Simulation summary

[r2SCAN] Ga₃SiCP₃ (Pm, no. 6): bulk modulus = 107 GPa
[PBEsol] Nb₂VW (Fm-3m, no. 225): bulk modulus = 216 GPa
[PBEsol] Ti2Pt2InBi (I-42d): bulk modulus = 136 GPa
[MACE-MPA-0 (machine-learned potential)] CaCu3SiGe3O12 (R-3): bulk modulus = 200 GPa
[PBEsol] Ba₂CdBi₂ (Cmc2₁, no. 36): bulk modulus = 29 GPa
[PBEsol] K₂MnH₆ (Fm-3m, no. 225): bulk modulus = 16 GPa
[SevenNet-l3i5 (machine-learned potential)] Y₄Ag (I4/mmm, no. 139): bulk modulus = 47 GPa
[PBEsol] ordered In₀.₅Ga₀.₅Se (P-1, no. 2): bulk modulus = 23 GPa
[SevenNet-0 (machine-learned potential)] SrMg₂F₆ (P-31m, no. 162): bulk modulus = 63 GPa
[PET-MAD-S 1.6 (machine-learned potential)] TiAuAl (I4mm, no. 107): bulk modulus = 121 GPa
[r2SCAN] HfTaSi (Ima2, no. 46): bulk modulus = 184 GPa
[PET-MAD-S 1.6 (machine-learned potential)] Zr₆RuInSi (P-6, no. 174): bulk modulus = 98 GPa
[MACE-MPA-0 (machine-learned potential)] ordered Zr₀.₅Ti₀.₅PtSi (Pmc2₁, no. 26): bulk modulus = 192 GPa
[rigid-ion Morse (force field)] ordered Zr₀.₂₅Ti₀.₇₅SiO₄ (C2, no. 5) (remark: doubtful: it relaxed to a cell whose proportions differ from the given one's by over 8%): bulk modulus = 139 GPa
[PET-OMAD-S (machine-learned potential)] Al₄HfZr₂C₆ (R-3m, no. 166): bulk modulus = 193 GPa
[SevenNet-0 (machine-learned potential)] CaCdCu4O6 (Pmm2): bulk modulus = 73 GPa
[PET-OMAD-S (machine-learned potential)] Cd₅HgS₃Te₂Se (Cm, no. 8): bulk modulus = 50 GPa
[r2SCAN] Ir₂BiAsS₂ (P2₁, no. 4): bulk modulus = 152 GPa
[PBEsol] SrPd₄Si₄ (I4/m, no. 87): bulk modulus = 121 GPa
[MACE-MPA-0 (machine-learned potential)] chalcopyrite-type zinc silicon phosphide: bulk modulus = 92 GPa; vs experiment: bulk modulus 97.5 GPa (powder)
[r2SCAN] Ru2Ni3AlSi4 (Cmmm): bulk modulus = 233 GPa
[HSE06] TiIrSi (P-6m2, no. 187): bulk modulus = 234 GPa
[PBEsol] Lu2Ge2O7 (C2/m): bulk modulus = 137 GPa
[MACE-MPA-0 (machine-learned potential)] In6AlGa3P2As8 (C2): bulk modulus = 59 GPa